InAgSe2 in P-42_1m (lattice fixed to that of YAgSe2) was studied in PET-OMat-S+D3(BJ) (machine-learned potential), where its elastic constant C44 equals 9.05 GPa, its Poisson's ratio (Hill average) equals 0.384, its longitudinal speed of sound in a polycrystal equals 3.203 km/s, its transverse speed of sound in a polycrystal equals 1.391 km/s and its elastic Debye temperature equals 163.4 K. Experimentally, unstrained InAgSe2 (chalcopyrite, I-42d) has a Debye temperature of 138 K (single crystal). Experimentally, unstrained InAgSe2 (tetragonal chalcopyrite, I-42d) has a longitudinal speed of sound of 3.296 km/s (ceramic, ultrasonic resonance interference) and a transverse speed of sound of 1.515 km/s (ceramic, ultrasonic resonance interference).
Within PBEsol, V5MnSi2 in P-4m2 (+1.5% strain applied along the [001] axis) is found to have a volume of 12.2 Å³ per atom.
Zr4PdSi4 in C2/m was studied in HSE06, where its theoretical band gap equals 0.00 eV.
dicesium oxide in R-3m was studied in rev-vdW-DF2, where its electron effective mass equals 0.34 electron masses.
Within N12, MoZn2 in Cmcm is found to have a formation energy of 0.13 eV per atom.
Within PBEsol, Sr2HgPAs in Cmc2_1 is found to have a formation energy of -0.91 eV per atom.
Within HSE06, C6H18Cr2N12 in R-3 is found to have a theoretical band gap of 4.68 eV.
Within evGW0@r2SCAN, MgRh2S4 in Fd-3m (on the lattice of MnRh2S4) is found to have a theoretical smallest direct gap of 1.644 eV.